DFT results

With B3LYP, we obtain for Fe2TiO4 in Imma a net magnetization of 0.00 μB/atom. As measured, Fe2TiO4 (spinel, Fd-3m) has a saturation moment per atom of 0.0514 μB. Calculations on alpha-MnS with revPBE (remark: in its own antiferromagnetic order) yield a net magnetization of 0.00 μB/atom. Calculations on CuSO4·5H2O in P-1, No. 2 with rev-vdW-DF2 yield a net magnetization of 0.05 μB/atom. With optB88-vdW, we obtain for YbAgGe in P-62m, No. 189 a net magnetization of 0.00 μB/atom. With vdW-DF3-opt2, we obtain for CePt in Cmcm, No. 63 a net magnetization of 0.30 μB/atom. Calculations on D022 VPt3 in I4/mmm, No. 139 with PBE0 yield a net magnetization of 0.28 μB/atom. In experiments on it, the saturation moment per atom is 0.025 μB (4.2 K, high-field magnetization to 150 kOe). Calculations on rock-salt NbC in Fm-3m, No. 225 with PBE0 yield a net magnetization of 0.00 μB/atom. Calculations on MgCr2O4 in Fd-3m, No. 227 with rev-vdW-DF2 (remark: in its own antiferromagnetic order) yield a net magnetization of 0.00 μB/atom. Calculations on orthorhombic CuFe2S3 with vdW-DF3-opt2 (remark: in its own antiferromagnetic order) yield a net magnetization of 0.00 μB/atom. With r2SCAN+D3, we obtain for zircon-type YbVO4 a net magnetization of 0.17 μB/atom. Calculations on Mn3O4 in I41/amd with BLYP (remark: in its own antiferromagnetic order) yield a net magnetization of 0.00 μB/atom. As measured, Mn3O4 (I41/amd) has a saturation moment per atom of 0.2643 μB (spinel, single crystal, magnetometry). Calculations on Mn3Sn in P63/mmc with revPBE yield a net magnetization of 0.57 μB/atom. With PBE+U, we obtain for franklinite (ZnFe2O4) (remark: in its own antiferromagnetic order) a net magnetization of 0.00 μB/atom. Calculations on C15 NbCr2 with r2SCAN meta-GGA yield a net magnetization of 0.00 μB/atom. Calculations on Ir with vdW-DF3-opt2 yield a net magnetization of 0.00 μB/atom. Calculations on C15 HfCo2 with revTPSS yield a net magnetization of 0.46 μB/atom. With PBE+D3, we obtain for C16 Zr2Ni in I4/mcm, No. 140 a net magnetization of 0.00 μB/atom. Calculations on CeNi2Al3 in P6/mmm, No. 191 with DFT (PBEsol) yield a net magnetization of 0.00 μB/atom. Calculations on antiperovskite Fe4N with DFT (PBEsol) (remark: in its own antiferromagnetic order) yield a net magnetization of 0.00 μB/atom. In experiments on Fe4N (Pm-3m), the saturation moment per atom is 1.8 μB (approximate, magnetometer). Calculations on A15 Nb3Sn in Pm-3n with PBE+D3 yield a net magnetization of 0.00 μB/atom. With DFT (PBEsol), we obtain for BaDy2CuO5 in Pnma (remark: in its own antiferromagnetic order; 4f moments left out) a net magnetization of 0.00 μB/atom. With r2SCAN0, we obtain for tetragonal Fe2B in I4/mcm, No. 140 a net magnetization of 1.94 μB/atom. Experiment gives it a saturation moment per atom of 1.28 μB (Al2Cu type, bulk magnetic measurements). Calculations on AlB2-type MnB2 with B3LYP (remark: in its own antiferromagnetic order) yield a net magnetization of 0.00 μB/atom. In the lab, MnB2 (P6/mmm) shows a saturation moment per atom of 0.0833 μB (AlB2 type, bulk magnetic measurements). With revPBE, we obtain for α-NiS in P63/mmc, No. 194 (remark: in its own antiferromagnetic order) a net magnetization of 0.00 μB/atom.